Calculated properties

[MS0] CaO [P63/mmc]: volume = 14.1 Å^3/atom; vs expt.: CaO (Fm-3m): volume 13.97 Å³/atom (293 K, diffraction)
[vdW-DF3-opt1] BiInS2 [C2/m, No. 12] (remark: doubtful: it includes the strain energy of another functional's geometry): E_f = -0.52 eV atom⁻¹
[MACE-MPA-0 (machine-learned potential)] Pd2NiSi4 [C2/m]: shear modulus (VRH average) = 37.27 GPa, VRH-averaged elastic modulus E = 102.2 GPa, isotropic Poisson ratio (VRH) = 0.372, longitudinal acoustic velocity (polycrystalline average) = 5.470 km/s, transverse elastic wave velocity in the polycrystal = 2.473 km/s, θD^el = 337.1 K
[DFT (PBEsol)] Ba2IrO4 [I4/mmm, No. 139], +2% (001) biaxial strain, out-of-plane dimension fixed: near-Fermi-level density of states (DOS, window half-width ≈ 0.2 eV) = 0.581 states/eV per atom, energy relative to the unstrained structure = 11.60 meV/atom, mean in-plane stress σ∥ (positive = tensile) = 5.983 GPa
[DFT (LDA)] BCl5GeH3NSi [P21/m, No. 11], under an applied pressure of 1 GPa: calculated energy band gap = 4.47 eV
[PET-OMat-S+D3(BJ) (machine-learned potential)] C3H6Cl6Si3 [P-1, No. 2]: lowest optical phonon frequency at Γ (imaginary shown as negative) = 36.60 cm^-1
[HSEsol] Cu2Si2Zn [C2/m, No. 12]: volume = 14.4 Å^3/atom
[DFT (r2SCAN)] Sr2Ca2Bi2Se [I4/mmm], at 2 GPa: median optical excitation energy = 3.229 eV
[DFT (LDA)] breathing pyrochlore Cr4CuInSe8, moments aligned in the same direction: total magnetic moment per atom = 0.84 μB/atom
[revM06] Al3BNP3 [Cm, No. 8]: calculated lowest direct band-gap energy E_dir = 2.416 eV, median optical excitation energy = 7.360 eV
[optB88-vdW] N3Nb2V [R32, No. 155], +2.4% uniaxial strain parallel to [1-100]: calculated energy band gap = 0.00 eV
[DD-RSH-CAM] BeCd2SSe2 [Cm, No. 8]: calculated lowest direct band-gap energy E_dir = 2.735 eV
[DFT (PBEsol)] ordered Sn0.5Si2.5N4 [F-43m, No. 216]: volume = 9.1 Å^3/atom
[hybrid DFT (HSE06)] tetragonal CaO3Ti, -0.75% uniaxial strain parallel to [001] (remark: doubtful): CBM effective mass = 0.76 m0
[BEEF-vdW] Ni7Cu2 [C2/m], on the lattice of Pd7Cu2: total magnetic moment per atom = 0.49 μB/atom
[hybrid DFT (HSE06)] AlCr4N3 [P63/mmc, No. 194]: maximum site-projected spin moment = 2.881 μB
[hybrid DFT (HSE06)] Ca3Ga3O14SbSi2 [P321, No. 150], (0001) biaxial strain, ε = +1.5%: volume = 12.7 Å^3/atom
[DFT (PBEsol)] Ti5MoRu4 [P4/mmm], +3% shear strain between [001] and [110]: calculated energy band gap = 0.00 eV
[DFT (PBEsol)] Au2NiPd3 [P4/mmm, No. 123], FM: total magnetic moment per atom = 0.23 μB/atom
[r²SCAN+rVV10] CrSi2-type Ge2Ta: volume = 15.9 Å^3/atom; vs expt.: volume 15.79 Å³/atom (diffraction)
[BEEF-vdW] AgIr2LiO6 [R3, No. 146], -1% uniaxial strain parallel to [11-20]: near-Fermi-level density of states (DOS, window half-width ≈ 0.2 eV) = 0.644 states/eV per atom
[DFT (r2SCAN)] ordered MgSe0.125Te0.875 [Pmm2, No. 25], +3% uniaxial strain parallel to [010]: volume = 33.0 Å^3/atom
[r²SCAN+D3(BJ)] C5H7Br2N5 [Pnma, No. 62]: E_f = -0.26 eV atom⁻¹
[DFT (r2SCAN)] CaSn4Se5 [R-3m], +3.6% shear strain between [0001] and [11-20] (remark: doubtful: the gap is so narrow that the bands may be crossed or inverted): calculated energy band gap = 0.12 eV
[HSEsol] BIn3N3Sb [P3m1, No. 156]: near-Fermi-level density of states (DOS, window half-width ≈ 0.2 eV) = 0.111 states/eV per atom
[DFT (PBEsol)] ordered SrAu5Al0.5Ga0.5 [P-4m2, No. 115], -3% uniaxial strain parallel to [001]: volume = 19.0 Å^3/atom
[SCAN+rVV10] AlLa2Li3Sn4 [P-4m2, No. 115]: calculated energy band gap = 0.00 eV
[PET-OMat-S (machine-learned potential)] AlIn3Mo2Sc [Cm, No. 8]: shear modulus (VRH average) = 59.12 GPa, VRH-averaged elastic modulus E = 151.0 GPa, frequency of the highest optical mode at Γ in the computed cell = 304.0 cm^-1, relative energy E_rel (reference: Fmm2 ordering) = 4.036 meV/atom, isotropic Poisson ratio (VRH) = 0.277, longitudinal acoustic velocity (polycrystalline average) = 5.093 km/s
[HSEsol] CaPb4S5 [I4/m, No. 87]: calculated energy band gap = 1.53 eV
[DFT (r2SCAN)] Li3NiO2 [P42/mnm, No. 136]: volume = 10.7 Å^3/atom
[DFT (PBEsol)] chalcopyrite CuGaS2 [I-42d, No. 122], ε = -3% along [110], all other strain components zero: hole eff. mass (directional harmonic avg.) = 0.382 m0, uniaxial tensile stress (negative in compression) = -4.629 GPa; vs expt.: unstrained CuGaS2 (chalcopyrite, I-42d): hole mass 0.69 m_e
[MACE-MPA-0 (machine-learned potential)] BaNb2O6 [Pbcn, No. 60]: E_f = -2.92 eV atom⁻¹